Simulation summary

r2SCAN+D4+SOC gives CsRbCd2P2 (No. 99) (-0.8% (001) biaxial strain) a cell volume per atom of 28.3 Å3/atom.
PBEsol gives α-SnS (remark: doubtful: it relaxed to a cell whose proportions differ from the given one's by over 8%) a cell volume per atom of 23.4 Å3/atom. In experiments on it, the volume is 24.31 Å³/atom (diffraction).